Calculated properties

When CaLaGdCu6 (P-6m2) is calculated with DFT (PBEsol), the V/N is 18.8 Å³ per atom.
When PtTe2 (P-3m1) (+1% biaxial strain in the (0001) plane) is calculated with DFT (PBEsol), the V/N is 24.3 Å³ per atom. In the lab, unstrained PtTe2 (P-3m1) shows a volume of 24.43 Å³/atom (diffraction).
When RuIrO4 (Pmn2_1) is calculated with SevenNet-0 (machine-learned potential), the V/N is 10.9 Å³ per atom.
When Sn5Ge6C (P3m1) is calculated with MS2, the V/N is 25.9 Å³ per atom.
We ran DFT (PBEsol) on A15 Nb3Au (uniaxial strain ε = +0.75% along [001]) and found that its V/N is 17.3 Å³ per atom. In experiments on unstrained Nb3Au (Pm-3n), the volume is 17.66 Å³/atom (diffraction).
We ran DFT (r2SCAN) on Pb2Zn3SnS6 (P3m1) (remark: doubtful: it relaxed to a cell whose proportions differ from the given one's by over 8%) and found that its V/N is 25.0 Å³ per atom.
We ran DFT (r2SCAN) on MgNi4Ga3 (R-3m) (at 2 gigapascals) and found that its V/N is 12.1 Å³ per atom.
When C7H8Cl2O4 (C2) (at 4 gigapascals) is calculated with MACE-MPA-0+D3(BJ) (machine-learned potential), the V/N is 10.0 Å³ per atom. When C7H8Cl2O4 (C2) at ambient pressure is measured, the volume is 11.42 Å³/atom (100 K, diffraction).
We ran DFT (r2SCAN) on BeZnSe2 (Pmc2_1) and found that its V/N is 19.9 Å³ per atom.
We ran rSCAN on UFe3B2 (P6/mmm) (under biaxial strain of +1.5% in the (0001) plane) and found that its V/N is 10.6 Å³ per atom. Experimentally, unstrained UFe3B2 (P6/mmm) has a volume of 11.04 Å³/atom (diffraction).
We ran SOGGA on Sr2CaPBi (P4/mmm) and found that its V/N is 34.7 Å³ per atom.
We ran HISS on Cd4Ag4Bi3Sb (I4mm) and found that its V/N is 24.1 Å³ per atom.
We ran DFT (LDA) on Zn3Hg2S4Se (I-4m2) and found that its V/N is 21.1 Å³ per atom.
We ran DFT (PBEsol) on LaSH (P-6m2) and found that its V/N is 17.6 Å³ per atom.
We ran r²SCAN+SOC on Ti2TaVGe2 (Immm) and found that its V/N is 15.9 Å³ per atom.
We ran DFT (PBEsol) on Mg5ZrTa3 (C2/c) and found that its V/N is 20.2 Å³ per atom.
We ran PET-OMat-S (machine-learned potential) on Tl2SnCl6 (Fm-3m) and found that its V/N is 30.0 Å³ per atom. In experiments on it, the volume is 27.53 Å³/atom (diffraction).
We ran PET-OMAD-S (machine-learned potential) on Ta3V3N10 (Amm2) (under biaxial strain of -0.5% in the (001) plane) and found that its V/N is 11.5 Å³ per atom.
We ran DFT (PBEsol) on ordered TaGa0.75Al0.25 (Pmm2) (uniaxial strain ε = +1% along [001]) and found that its V/N is 16.1 Å³ per atom.
When MgO (Pm-3m) is calculated with rSCAN, the V/N is 9.0 Å³ per atom. In experiments on MgO (Fm-3m), the volume is 9.35 Å³/atom (300 K, diffraction).
When Ba6Ni5O15 (R32) (-1% biaxial strain in the (10-10) plane) is calculated with DFT (r2SCAN), the V/N is 13.8 Å³ per atom.
When LaMo2SiGeC (P4mm) is calculated with DFT (PBEsol), the V/N is 16.3 Å³ per atom.
We ran rev-vdW-DF2 on TiNb2MoS8 (Imm2) (at 1 gigapascals) and found that its V/N is 18.4 Å³ per atom.
When C21H12OS2 (P2/c) is calculated with rVV10, the V/N is 10.3 Å³ per atom. As measured, it has a volume of 10.89 Å³/atom (293 K, diffraction).